Calculated properties

Within PBE, CsTmZnTe3 [Cmcm] is found to have a density of 5.61 g/cm³ and an energy above competing phases of -28 meV/atom. When it is measured, the density is 5.955 g/cm³ (orthorhombic, 153 K, calculated from X-ray cell). MoS2 [P-3m1] was studied in PBE, where its density equals 4.30 g/cm³, its energy above competing phases equals 278 meV/atom, its cohesive energy equals 4.76 eV/atom and its states at Fermi level equals 0.45 per eV per atom. In experiments on MoS2 (2H1, P63/mmc), the density is 4.998 g/cm³ (calculated from cell data, X-ray). In experiments on MoS2 (P63/mmc), the cohesive energy is 5.13 eV per atom (heats of formation). Within r2SCAN+U, LiAlVO4 [#74] is found to have a largest atomic moment of 0.78 μB, a magnetisation of 0.00 T and a lead of parallel spins over the best other order of -16 meV per magnetic atom. Within r2SCAN, Cu4O5 [#15] is found to have a density of 5.81 g/cm³, an energy above competing phases of 76 meV/atom and a cohesive energy of 3.92 eV/atom. CsYZnSe3 [#63] was studied in PBE, where its volume equals 31.2 Å³ per atom. In the lab, it shows a volume of 29.82 Å³/atom (153 K, diffraction). Nb2Fe2SnTe [#122] was studied in r2SCAN+rVV10, where its net moment equals 0.00 μB per atom. Within r2SCAN+rVV10, cubic tricalcium dinitride is found to have a net moment of 0.00 μB per atom. AsO2Cl3 [C2/c] was studied in r2SCAN+D4, where its density equals 2.46 g/cm³. Within r2SCAN+U, InNbO4 (indium orthoniobate) [#30] is found to have an energy of formation of -2.58 eV per atom. Within PBE, SrSc2Ac2O7 [#139] is found to have a net moment of 0.00 μB per atom. NiBi3 [#62] (compare: mixture) was studied in PBEsol, where its volume in PBEsol equals 25.43 Å³ per atom and its formation energy in PBEsol equals -0.060 eV per atom. In experiments on it, the formation enthalpy is -8.001 kJ/mol (298.15 K, solution calorimetry in liquid Bi). Within HSE06, SrAlF5 [C2/c] is found to have a calculated band gap of 9.30 eV. NbVO4 [#65] was studied in r2SCAN+U, where its net moment equals 0.00 μB per atom. Li2SrGeS4 [I-42m] was studied in PBE, where its net moment equals 0.00 μB per atom. Within r2SCAN+rVV10, BiCl3 (bismuth trichloride) [#62] is found to have a net moment of 0.00 μB per atom. ErFe2B2 [#139] was studied in PBE, where its bulk modulus equals 122 GPa. NpPd2Ge2 [I4/mmm] was studied in r2SCAN, where its net moment equals 0.00 μB per atom. Within PBE, rock-salt sodium iodide is found to have a net moment of 0.00 μB per atom. Within r2SCAN+U, ScCrV2O6 [#73] is found to have an energy of formation of -2.83 eV per atom. Within r2SCAN+U, CrVO3F [#38] is found to have a volume of 10.3 Å³ per atom. Within r2SCAN+U with independent particles and HSE06's gap, at long wavelengths, LiVO2 [I41/amd] (gap: HSE06, wavelength: 589, thickness: 500) is found to have a long-wave refractive index by independent particles of 2.16 and a long-wave birefringence by independent particles of 0.140. Within r2SCAN, Bi3AsO6 [#166] is found to have a density of 7.40 g/cm³, an energy above competing phases of 49 meV/atom and a cohesive energy of 3.94 eV/atom. CsPaSe3 [#63] was studied in r2SCAN+rVV10, where its volume equals 33.3 Å³ per atom. Within a learned potential, which relaxed it where DFT didn't, Sr3Zn3Sb4 [#220] is found to have a volume, as a learned potential alone relaxes it of 25.93 Å³ per atom, a formation energy, as a learned potential alone relaxes it of -0.733 eV per atom and an energy above rivals, as a learned potential alone relaxes it of 69 meV per atom. LaOs4B4 [#86] was studied in PBE, where its density equals 13.33 g/cm³, its energy above competing phases equals -36 meV/atom, its cohesive energy equals 7.37 eV/atom and its states at Fermi level equals 0.75 per eV per atom. Ba3ZnO4 [#167] was studied in r2SCAN, where its volume equals 18.6 Å³ per atom. NaLi2Bi [#225] was studied in HSE06, where its calculated least direct gap equals 1.06 eV. Within r2SCAN+U, ZnMnO2 [Pmn21] is found to have a gain of a spin spiral over the lowest collinear order of 2.3 meV per magnetic atom, a twist of the spin spiral of 442 ° per nm, a period of the spin spiral of 8 Å and an angle from collinear of the spiral's nearest spins that turn of 72 °. CaNiIr [#91] was studied in r2SCAN, where its volume equals 16.4 Å³ per atom. Within derived from G₀W₀@HSE06, ScAl2CON [R-3m] is found to have a widening of HSE06's gap by G0W0 of 0.55 eV. rutile titania [#136] was studied in PBE, where its volume equals 10.7 Å³ per atom. As measured, it has a volume of 10.41 Å³/atom (diffraction). Within r2SCAN, NiRh2O4 [Fd-3m] is found to have a largest atomic moment of 1.52 μB, a magnetisation of 0.00 T and a lead of parallel spins over the best other order of -7 meV per magnetic atom.